DFT results

Task: estimate the PBE result for Cs2CdSe2O6 (space group R-3m) ((10-10) biaxial strain, ε = +1.5%).
Answer: theoretical direct band gap 4.109 eV

Q: What does PBE give for NbW (space group Cmmm) (under an applied pressure of 12 GPa)?
A: The unit cell dimension a is 3.180 Å, the cell length b is 4.485 Å, the unit-cell edge length c is 4.533 Å, the density is 14.22 g/cm³, the average nearest-neighbor distance ⟨d_NN⟩ is 2.749 Å and the shortest distance between tungsten and a neighbouring atom is 2.749 Å.

Task: estimate the rVV10 result for Lu2ScNb (space group Pmm2) (remark: doubtful: it includes the strain energy of another functional's geometry).
Answer: E_form 0.18 eV atom⁻¹

Task: estimate the r2SCAN result for K3Ta2NbO9 (space group P4/mmm).
Answer: Voigt–Reuss–Hill shear modulus 131.9 GPa, aggregate Young's modulus Y (VRH) 325.7 GPa, c11 449.5 GPa, c12 82.19 GPa and c13 82.12 GPa

Task: estimate the PBEsol result for LaBiFe2O6 (space group R3) ((0001) biaxial strain, ε = +1.6%).
Answer: density of states N(E) averaged over approximately E_F ± 0.2 eV 0.448 states/eV per atom, spin polarization P close to the Fermi level -99.86 % and maximum site-projected spin moment 3.285 μB

Q: What does r2SCAN give for zinc-blende CdSe (space group F-43m)?
A: The volume is 28.8 Å3/atom.
As measured, CdSe (P63mc) has a volume of 28.05 Å³/atom (diffraction).

Task: estimate the r2SCAN result for ScIn2GaN4 (space group P3m1).
Answer: frequency of the lowest Γ-point optical mode (negative values denote imaginary frequencies) 69.64 1/cm

Task: estimate the PBE+D3(BJ) result for TaAsCl (space group P-6m2).
Answer: E_form -0.46 eV atom⁻¹